Crystal, Symmetry, System, Theory, Average volume per atom [Å³ per atom], measured
Rh₅Mg, R32, at 6 GPa, SCAN+rVV10, 13.4, -
Ni₅Nb, F4̄3m, at 6 GPa, r2SCAN+rVV10, 11.2, -
zinc selenide, -, -, GGA-PBEsol, 22.4, volume = 22.55 Å³/atom (diffraction)
HfPtZn, Cmcm, -, r²SCAN, 17.0, -